First-principles data

AlGa3O6 in No. 146, neutral Ga antisite on the Al site (Ga(Al)), 40-atom cell by PBE -> computed widest gap in the density of states around EF 3.397 eV, computed electronic gap between occupied and empty levels 3.397 eV; vs lab value: Al0.5Ga1.5O3 (alloy, monoclinic beta, C2/m): band gap 5.15 eV (film, XPS energy loss onset)
AgRbCsSbCl6 in No. 216, substitutional Zn impurity at the Sb site (Zn(Sb)), 1 in 4 by r2SCAN -> computed widest gap in the density of states around EF 1.510 eV, computed electronic gap between occupied and empty levels 0.000 eV
TaCuS3 in No. 62 by HSE06 -> computed widest gap in the density of states around EF 1.185 eV, computed electronic gap between occupied and empty levels 1.185 eV; vs lab value: band gap 1.24 eV (photoluminescence)
Mo2WS6 in No. 8 by PBE -> computed widest gap in the density of states around EF 0.815 eV, computed electronic gap between occupied and empty levels 0.815 eV
Ga2PAs in No. 8, neutral As vacancy defect (Vac(As)) (site 1 of 2), 32-atom cell by LDA -> computed widest gap in the density of states around EF 0.712 eV, computed electronic gap between occupied and empty levels 0.000 eV; vs lab value: undoped Ga2PAs (alloy, F-43m): band gap 2.0 eV (300 K)
Hf2TiS6 in P-3m1 by HSE06 -> computed widest gap in the density of states around EF 1.193 eV, computed electronic gap between occupied and empty levels 1.193 eV
LaRbS2 in No. 166 by LAK -> computed widest gap in the density of states around EF 3.137 eV, computed electronic gap between occupied and empty levels 3.137 eV; vs lab value: LaRbS2 (R-3m): band gap 3.84 eV (doped, band edge in photoluminescence excitation)
Sc4InN5 in R-3m, neutral N vacancy (site 1 of 3), 30-atom cell by LDA -> computed widest gap in the density of states around EF 0.610 eV, computed electronic gap between occupied and empty levels 0.000 eV
boron nitride (BN) in No. 36, under +1% of biaxial strain in the (11-20) plane by PBE0@PBE -> computed widest gap in the density of states around EF 7.194 eV, computed electronic gap between occupied and empty levels 7.194 eV; vs lab value: unstrained BN (hexagonal (α-BN), P63/mmc): band gap 6.0 eV (approximate)
rock-salt CaSe in Fm-3m, Bi substituting for Ca, 1 in 16 by vdW-DF-cx (remark: doubtful: the moment doesn't fit the electron count, so bands are partly filled on this k-mesh) -> computed widest gap in the density of states around EF 2.183 eV, computed electronic gap between occupied and empty levels 0.000 eV; vs lab value: undoped CaSe (Fm-3m): band gap 3.85 eV
LuLaO2S in No. 156, substitutional Sr impurity at the La site (Sr(La)), under +1.5% of biaxial strain in the (0001) plane (on the ordered crystal's own axes), 1 in 7 by HSEsol -> computed widest gap in the density of states around EF 3.141 eV, computed electronic gap between occupied and empty levels 0.000 eV, total magnetization of the cell 1 μB, largest single-site spin moment (m_max) 0.228 μB
TiZrSr2O6 in No. 87 by r2SCAN+D3(BJ) -> computed widest gap in the density of states around EF 3.173 eV, computed electronic gap between occupied and empty levels 3.173 eV